Calculated properties

PBE run on In (Im-3m, #229) finished: volume = 27.8 A^3/atom [measured: In (I4/mmm): volume 26.02 Å³/atom (diffraction)]
SevenNet-0 (machine-learned potential) run on AlSiGeTaO8 (I-4m2, #119) finished: volume = 10.3 A^3/atom
PBE+D3 run on dhcp Al finished: volume = 16.1 A^3/atom [measured: Al (Fm-3m): volume 16.60 Å³/atom (diffraction)]
SevenNet-0 (machine-learned potential) run on CdMg3O4 (C2/m, #12) finished: volume = 10.7 A^3/atom
PBE run on ZnSr2S3 (Pnma, #62) finished: volume = 24.0 A^3/atom
PBE run on Al2GaB3N3P3 (P31m) finished: volume = 11.8 A^3/atom
PBE run on β-Mg2Si finished: volume = 21.4 A^3/atom [measured: volume 21.34 Å³/atom (diffraction)]
revPBE run on Zn3CaF8 (Pm-3m, #221) finished: volume = 11.9 A^3/atom
PET-OMat-S+D3(BJ) (machine-learned potential) run on AlSc3N4 (R-3m, #166) finished: volume = 10.5 A^3/atom
ADP (force field) run on Nb3Zr (Cmmm, #65) (remark: doubtful: it relaxed to a cell whose proportions differ from the given one's by over 8%) finished: volume = 18.9 A^3/atom
PBEsol run on Si3Ge (C2) finished: volume = 18.4 A^3/atom
PET-OMAD-S (machine-learned potential) run on Cu2AsBr (P3m1, #156) finished: volume = 19.8 A^3/atom